Calculated properties

Crystal; Space group; System; Functional; Remark; Resistivity at 300 K [μΩ cm]; expt.
CaGeN; P4/nmm; -; r²SCAN; -; 21.8; -
intermetallic Pd2AgZn; P4/mmm; -; GGA-PBEsol; -; 2.8; -
intermetallic Ru2AgNi; P4mm; -; r²SCAN; -; 16.4; -
intermetallic Zr3PdZn2; P4mm; -; r²SCAN; -; 78.5; -
ScZr2ZnCu2Al3; Amm2; -; GGA-PBEsol; doubtful; 63.1; -
ordered W0.75Mo0.25Ge0.25Si1.75; P4mm; -; GGA-PBEsol; -; 13.2; -
YScNi2Al4; Amm2; -; GGA-PBEsol; -; 23.5; -
La3SnO (lanthanum tin oxide); Pm-3m; -; GGA-PBEsol; -; 31.7; -
intermetallic Nb3Ru2Mo4; P-3m1; -; r²SCAN; -; 43.1; -
TiAs (titanium arsenide); P6_3/mmc; under an applied pressure of 2.5 GPa; r²SCAN; -; 34.1; -
Ti3Cu4Si2 (titanium copper silicide); P-62m; -; GGA-PBEsol; doubtful; 76.1; -
Heusler YAu2In; Fm-3m; -; r²SCAN; -; 22.3; -
intermetallic VMo2; Cmcm; -; r²SCAN; -; 5.6; -
intermetallic Ni2CuSn; I4/mmm; -; r²SCAN; -; 7.8; -
intermetallic AgCu2Pt; I-4m2; -; r²SCAN; -; 3.5; -
intermetallic Pd5Al3; Cmmm; -; r²SCAN; -; 12.1; -
intermetallic ZrIrAuZn; I-4m2; -; GGA-PBEsol; doubtful; 50.6; -
AsGa4N3; P3m1; under biaxial strain of +3% in the (10-10) plane; r²SCAN; -; 30.2; -
intermetallic V2AuCu; P4/mmm; -; GGA-PBEsol; -; 21.5; -
intermetallic GaAg3; P-6m2; -; r²SCAN; -; 6.5; -
ZrTaB4 (zirconium tantalum boride); Immm; -; r²SCAN; -; 7.2; -
intermetallic Ru3Ni; Pmm2; -; r²SCAN; -; 15.4; -
Mo6RuAlC4 (molybdenum ruthenium aluminum carbide); P-6m2; -; GGA-PBEsol; doubtful; 81.5; -
CsCl-type AlRu; -; -2.4% uniaxial strain parallel to [001]; r²SCAN; -; 6.6; unstrained AlRu (Pm-3m): resistivity 14.3 μΩ cm (polycrystal, 300 K, van der Pauw)